## BaAgSeF (P4/nmm)
r2SCAN meta-GGA results
volume: 22.4 Å3/atom

## YZnAs (P6̄m2)
r2SCAN meta-GGA results
volume: 19.9 Å3/atom

## CuBiS₂ (I4̄2d)
HSE12s results
volume: 24.8 Å3/atom
experiment: CuBiS2 (Pnma): volume 21.85 Å³/atom (diffraction)

## Ta₃Sn (Pm3̄n)
r2SCAN+D3(BJ)+SOC results
volume: 18.3 Å3/atom
experiment: volume 18.36 Å³/atom (diffraction)